Simulation summary

Within r2SCAN+rVV10, BaHgCdSb2 [Pnma] (temperature: 300) is found to have a largest eigenvalue of κ_lat (r2SCAN, phonon BTE, T = 300 K) of 0.71 W m⁻¹ K⁻¹, a κL (avg., isotopically pure, 300 K, r2SCAN-BTE) of 0.52 W m⁻¹ K⁻¹, a Γ_4ph/Γ_total of heat-carrying phonons at 300 K (r2SCAN, BTE) of 16.1 %, a Λ at κ_cum/κL = 0.5 (r2SCAN phonon BTE, 300 K) of 15.8 nm, an a-axis lattice thermal conductivity at 300 K (r2SCAN, phonon BTE) of 0.33 W m⁻¹ K⁻¹ and a BTE-calculated b-direction phonon thermal conductivity κph at 300 K in r2SCAN of 0.71 W m⁻¹ K⁻¹.
YNiSb [P6_3mc] (temperature: 300) was studied in r2SCAN, where its largest eigenvalue of κ_lat (r2SCAN, phonon BTE, T = 300 K) equals 3.68 W m⁻¹ K⁻¹, its κL (avg., isotopically pure, 300 K, r2SCAN-BTE) equals 3.63 W m⁻¹ K⁻¹, its Γ_4ph/Γ_total of heat-carrying phonons at 300 K (r2SCAN, BTE) equals 9.5 %, its Λ at κ_cum/κL = 0.5 (r2SCAN phonon BTE, 300 K) equals 16.7 nm, its a-axis lattice thermal conductivity at 300 K (r2SCAN, phonon BTE) equals 3.68 W m⁻¹ K⁻¹ and its BTE-calculated b-direction phonon thermal conductivity κph at 300 K in r2SCAN equals 3.68 W m⁻¹ K⁻¹. When YNiSb (F-43m) is measured, the thermal conductivity is 2.3 W/(m K) (300 K, lattice part).
Within r2SCAN+rVV10, CdGa2SnAs4 [I-4] (temperature: 300) is found to have a largest eigenvalue of κ_lat (r2SCAN, phonon BTE, T = 300 K) of 12.36 W m⁻¹ K⁻¹, a κL (avg., isotopically pure, 300 K, r2SCAN-BTE) of 12.07 W m⁻¹ K⁻¹, a Γ_4ph/Γ_total of heat-carrying phonons at 300 K (r2SCAN, BTE) of 11.9 %, a Λ at κ_cum/κL = 0.5 (r2SCAN phonon BTE, 300 K) of 279.2 nm, an a-axis lattice thermal conductivity at 300 K (r2SCAN, phonon BTE) of 12.36 W m⁻¹ K⁻¹ and a BTE-calculated b-direction phonon thermal conductivity κph at 300 K in r2SCAN of 12.36 W m⁻¹ K⁻¹.
InCrO3 [R-3] (temperature: 300) was studied in r2SCAN (remark: without scattering by spins), where its largest eigenvalue of κ_lat (r2SCAN, phonon BTE, T = 300 K) equals 16.12 W m⁻¹ K⁻¹, its κL (avg., isotopically pure, 300 K, r2SCAN-BTE) equals 15.37 W m⁻¹ K⁻¹, its a-axis lattice thermal conductivity at 300 K (r2SCAN, phonon BTE) equals 14.95 W m⁻¹ K⁻¹, its BTE-calculated b-direction phonon thermal conductivity κph at 300 K in r2SCAN equals 14.95 W m⁻¹ K⁻¹ and its lattice thermal conductivity κL in the c direction at 300 K from the phonon BTE with the r2SCAN functional equals 16.12 W m⁻¹ K⁻¹.
MgAl4SiP6 [P2_1] was studied in r2SCAN, where its largest eigenvalue of κ_lat (r2SCAN, phonon BTE, T = 300 K) equals 42.36 W m⁻¹ K⁻¹.
wurtzite beryllium sulfide [P6_3mc] (temperature: 300, grain: 1000) was studied in r2SCAN, where its largest eigenvalue of κ_lat (r2SCAN, phonon BTE, T = 300 K) equals 121.07 W m⁻¹ K⁻¹, its κL (avg., isotopically pure, 300 K, r2SCAN-BTE) equals 128.08 W m⁻¹ K⁻¹, its Γ_4ph/Γ_total of heat-carrying phonons at 300 K (r2SCAN, BTE) equals 4.5 %, its Λ at κ_cum/κL = 0.5 (r2SCAN phonon BTE, 300 K) equals 149.3 nm, its a-axis lattice thermal conductivity at 300 K (r2SCAN, phonon BTE) equals 121.07 W m⁻¹ K⁻¹ and its BTE-calculated b-direction phonon thermal conductivity κph at 300 K in r2SCAN equals 121.07 W m⁻¹ K⁻¹.
MgZr(BO3)2 [R-3] (temperature: 300) was studied in r2SCAN, where its largest eigenvalue of κ_lat (r2SCAN, phonon BTE, T = 300 K) equals 9.94 W m⁻¹ K⁻¹, its κL (avg., isotopically pure, 300 K, r2SCAN-BTE) equals 9.52 W m⁻¹ K⁻¹, its Γ_4ph/Γ_total of heat-carrying phonons at 300 K (r2SCAN, BTE) equals 3.9 %, its Λ at κ_cum/κL = 0.5 (r2SCAN phonon BTE, 300 K) equals 31.2 nm, its a-axis lattice thermal conductivity at 300 K (r2SCAN, phonon BTE) equals 9.94 W m⁻¹ K⁻¹ and its BTE-calculated b-direction phonon thermal conductivity κph at 300 K in r2SCAN equals 9.94 W m⁻¹ K⁻¹.
K4Zn7Sn6Sb10 [R3c] (temperature: 300) was studied in r2SCAN, where its largest eigenvalue of κ_lat (r2SCAN, phonon BTE, T = 300 K) equals 0.47 W m⁻¹ K⁻¹, its κL (avg., isotopically pure, 300 K, r2SCAN-BTE) equals 0.47 W m⁻¹ K⁻¹, its Γ_4ph/Γ_total of heat-carrying phonons at 300 K (r2SCAN, BTE) equals 21.0 %, its Λ at κ_cum/κL = 0.5 (r2SCAN phonon BTE, 300 K) equals 26.8 nm, its a-axis lattice thermal conductivity at 300 K (r2SCAN, phonon BTE) equals 0.47 W m⁻¹ K⁻¹ and its BTE-calculated b-direction phonon thermal conductivity κph at 300 K in r2SCAN equals 0.47 W m⁻¹ K⁻¹.